PET-OMat-S (machine-learned potential) predicts that antifluorite Li2O (under biaxial strain of -1.5% in the (110) plane) has a cell volume per atom of 8.1 Å³/atom. Measurements on unstrained Li2O (Fm-3m) find a volume of 8.22 Å³/atom (diffraction). DFT (r2SCAN) gives Ca2Pd2Cu [Immm] a cell volume per atom of 20.5 Å³/atom. DFT (r2SCAN) gives CN5Ta5Ti [P3m1, trigonal] a cell volume per atom of 10.7 Å³/atom. DFT (PBEsol) gives Br3GaRb [C2/m, monoclinic] a cell volume per atom of 36.0 Å³/atom. AM05 gives CrB-type BV [Cmcm, orthorhombic] (under uniaxial strain of -2.4% in the [010] direction) a cell volume per atom of 8.7 Å³/atom. As measured, unstrained BV (Cmcm) has a volume of 9.16 Å³/atom (295 K, diffraction). hybrid DFT (HSE06) gives BaO3Ta [P4/mmm, tetragonal] a cell volume per atom of 13.6 Å³/atom. PET-OMat-S (machine-learned potential) gives Ge3OsSm [I4mm, tetragonal] a cell volume per atom of 20.0 Å³/atom. DFT (PBEsol) gives CaLaMg2 [Fm-3m, cubic] a cell volume per atom of 30.1 Å³/atom. DFT (PBEsol) predicts that stannite Cu2SiTe4Zn [I-42m, tetragonal] (under biaxial strain of +2.4% in the (100) plane) has a cell volume per atom of 26.5 Å³/atom. SG4 predicts that FrScTe2 [P6_3/mmc, hexagonal] has a cell volume per atom of 35.0 Å³/atom. TM gives Ag3Te4V [P-43m, cubic] a cell volume per atom of 30.5 Å³/atom. TM gives AuCl6InZr [P3m1, trigonal] a cell volume per atom of 30.4 Å³/atom. hybrid DFT (HSE06) gives As4Co2La2NiPt [C222, orthorhombic] (remark: doubtful) a cell volume per atom of 18.4 Å³/atom. r²SCAN+rVV10+SOC gives EuGe2-type BaSi2 (under biaxial strain of +1.5% in the (10-10) plane) a cell volume per atom of 25.7 Å³/atom. In the lab, unstrained BaSi2 (P-3m1) shows a volume of 25.20 Å³/atom (diffraction). vdW-DF3-opt2 gives Bi2Te2Se [Immm] a cell volume per atom of 33.6 Å³/atom. PBEsol+D3 predicts that KRb3Te2 [P-4m2, tetragonal] has a cell volume per atom of 47.3 Å³/atom.